W3Al in Pm-3n by DFT (r2SCAN) -> density of states within about 0.4 eV of the Fermi level 0.372 states/eV per atom
A15 Mo3Ge, substitutional W on the Mo site (W_Mo), 1 out of 24 by DFT (r2SCAN) -> lattice constant a 4.936 Å, mean distance from the doped site to its 14 nearest neighbours 2.867 Å, change in volume per atom 0.078 %
SrTlSCl in R3m, N substituting for S, 1 in 7 by HISS (remark: doubtful: differences from other cells or methods may come from unequal k-meshes, smearings or other settings) -> largest spin moment on one atom 0.822 μB
CrPd14Te in P4/mmm, neutral Pd vacancy defect (Vac_Pd) (site 1 of 5), 32-atom simulation cell, with respect to the elemental phases by DFT (r2SCAN) -> defect formation energy 1.43 eV
Fe5NiB6 in Amm2, substitutional P on the B site (P_B) (site 1 of 4), 1 out of 18 by PBEsol+DMFT -> largest lasting moment of a d shell in the paramagnet 0.548 μB, largest instantaneous moment of a d shell 1.764 μB
WRuGe2 in Fm-3m by DFT (PBEsol) -> elastic constant C44 32.13 GPa, Poisson's ratio (Hill average) 0.402, longitudinal speed of sound in a polycrystal 4.790 km/s, transverse speed of sound in a polycrystal 1.939 km/s, elastic Debye temperature 269.6 K
LiTlZnSe2 in C2/m, (010) surface, 4.1 Å film by hybrid DFT (HSE06) -> ionization energy 5.50 eV
Nb2CuAl3 in R-3m, substitutional Pb on the Al site (Pb_Al), 1 out of 12 by r2SCAN-L (remark: doubtful: it includes the strain energy of another functional's geometry) -> substitution energy 2.94 eV
FeRh2Co(100) in I-4m2, 7.3 Å thin film by DFT (PBEsol) -> work function 4.84 eV
NiCuSb2(10-10) in P-3m1, 14.0 Å thin film by DFT (r2SCAN) -> mean distance to the nearest neighbour 2.541 Å, distance between the film's outermost nuclei 12.58 Å, shortest distance between two atoms 2.487 Å
V3Te in Pm-3n by DFT (LDA) -> density of states within about 0.4 eV of the Fermi level 0.669 states/eV per atom
SbVO4 in Cmc21 by DFT (PBEsol) -> energy of formation -1.94 eV/atom
W4Mo5 in I4/mmm, (110) surface, 20.0 Å film by DFT (LDA) (remark: doubtful) -> density of states within about 0.2 eV of the Fermi level 0.640 states/eV per atom
Au6Cu5In, (001)-oriented slab, thickness ≈ 13 Å, indexed as {110} in the underlying cubic cell, Pt substituted for the outermost Au by DFT (r2SCAN) -> density of states within about 0.2 eV of the Fermi level 0.340 states/eV per atom
FeNi2S4 in I4_1/amd, substitutional Ge on the Ni site (Ge_Ni), 1 out of 8 by DFT (PBEsol) -> lattice constant a 6.585 Å, lattice constant c 9.313 Å, mean distance from the doped site to its 6 nearest neighbours 2.391 Å, change in volume per atom 2.459 %
Cu2ZnSiSe2Te2 in Fmm2 by BEEF-vdW -> energy of formation -0.26 eV/atom
BaSr2Au6 in P6/mmm by PET-OMat-S (machine-learned potential) (remark: without LO-TO splitting) -> top optical phonon 130 cm-1
TaIrCoAl in P4mm, neutral Co-on-Ta antisite (Co_Ta), 32-atom supercell by DFT (PBEsol) -> density of states within about 0.4 eV of the Fermi level 0.628 states/eV per atom
Sc5Si2Sb in Fmmm, substitutional Hf on the Sc site (Hf_Sc) (9-fold site), 1 out of 20 by DFT (r2SCAN) -> density of states within about 0.4 eV of the Fermi level 1.083 states/eV per atom
SnPtS2Te2 in P3m1, Ga substituting for Sn, 25% Ga by HSE12s -> density of states within about 0.4 eV of the Fermi level 0.158 states/eV per atom
Ag4Al5 in C2/m, substitutional Mg on the Ag site (Mg_Ag) (next to 5 Ag and 7 Al), 1 out of 12 by DFT (PBEsol) (remark: doubtful) -> substitution energy 0.07 eV
BaZn in Pm-3m by vdW-DF3-opt1 -> density of states within about 0.2 eV of the Fermi level 0.776 states/eV per atom, mean Fermi velocity 6.049 10⁵ m/s
hexagonal La2O3 in P-3m1, Se substituting for O (4-fold site), 1 in 27 by hybrid DFT (HSE06) -> computed widest gap near the Fermi level 4.487 eV, computed gap between filled and empty levels 4.487 eV; vs experimental value: undoped La2O3 (P-3m1): band gap 5.4 eV (single crystal, optical absorption edge)
BaCa2Mg2In2 in R-3m, (11-20) surface, 7.6 Å film by DFT (r2SCAN) -> density of states within about 0.2 eV of the Fermi level 0.919 states/eV per atom